Computed values

DD-RSH-CAM with spin-orbit coupling run on orthorhombic LiGaS2 finished: calculated band gap = 5.11 eV [observed: band gap = 3.93 eV (300 K, optical absorption)]
r²SCAN's bands fitted to HSE06's (with spin-orbit coupling) run on HgIn2S4 in Fd-3m finished: band gap of the bands used, in HSE06 with spin-orbit coupling = 1.50 eV
r²SCAN+rVV10 run on La3InTe6 in P-1 finished: volume = 34.4 Å³/atom
r²SCAN run on Lu2GeI2 in R-3m finished: electrons' distance to the next band at their edge = 2.60 eV, holes' least distance to the next band, among the states near their edge = 0.00 eV, hole mass in the lightest direction = 0.56 mₑ, hole mass in the heaviest direction = 27.79 mₑ, distance from the holes' edge to the other spin's = 0.00 eV, holes' distance to the next band at their edge = 0.00 eV
r²SCAN+U+rVV10 run on K2Mn3Br8 in R-3m finished: density = 3.62 g/cm³, energy above competing phases = 35 meV/atom
r²SCAN+rVV10, with independent particles run on Zr3Cd2O in P4132 finished: film's extinction coefficient k at 193 nm = 2.09, film's refractive index n at 193 nm = 1.37
r²SCAN run on Zr5CoSb3 in P63/mcm, (21-30)-oriented surface finished: work function = 4.00 eV
Boltzmann equation in r²SCAN+rVV10 run on Bi2SnTe4 in R-3m finished: share of the lattice thermal conductivity that is tunnelling between modes at 300 K by the Boltzmann equation in r2SCAN = 13.00 %, mean width of the phonons, as a share of their frequency, in r2SCAN with dispersion forces at 300 K = 3.0 %
r²SCAN run on Zr3S in Cmcm finished: formation energy = -0.91 eV/atom
r²SCAN run on Ca2La3N4 in C2/m, wavelength: 633, thickness: 10 finished: least plasma energy over polarisations = 0.89 eV, ratio of the second-greatest to the greatest of the three principal plasma energies = 0.94, width of the clear window above the lowest plasmon = 0.57 eV, reflectance at 633 nm = 27 %, plasmonic quality −ε1/ε2 at 633 nm = 0.00, lightness L* = 58
HSE06 run on ZnAlPSe in Pca21 finished: calculated least direct gap = 3.28 eV
Boltzmann equation in PET-MAD, on a structure that the potential relaxed and DFT didn't run on ZnSnAsP in I212121, temperature: 300 finished: share of the lattice thermal conductivity that is tunnelling between modes at 300 K by the Boltzmann equation in a learned potential = 0.00 %, share of the heat-carrying phonons' scattering that is by four-phonon collisions at 300 K by the Boltzmann equation in a learned potential = 11.0 %, free path beyond which half of the heat is carried at 300 K by the Boltzmann equation in a learned potential = 520.9 nm, lattice thermal conductivity along a at 300 K by the Boltzmann equation in a learned potential = 22.15 W/(m K), lattice thermal conductivity along b at 300 K by the Boltzmann equation in a learned potential = 22.66 W/(m K), lattice thermal conductivity along c at 300 K by the Boltzmann equation in a learned potential = 20.63 W/(m K) [observed: ZnSnAsP (alloy, I-42d): thermal conductivity = 2.3 W/(m K) (300 K, flash thermal diffusivity)]